How well do first-principles methods describe C6H6O3 (P-1)?

### Volume
| source | value | notes |
|---|---|---|
| r²SCAN+rVV10 | 8.69 Å³/atom | calculated |
| lab | 9.52 Å³/atom | 296 K, diffraction |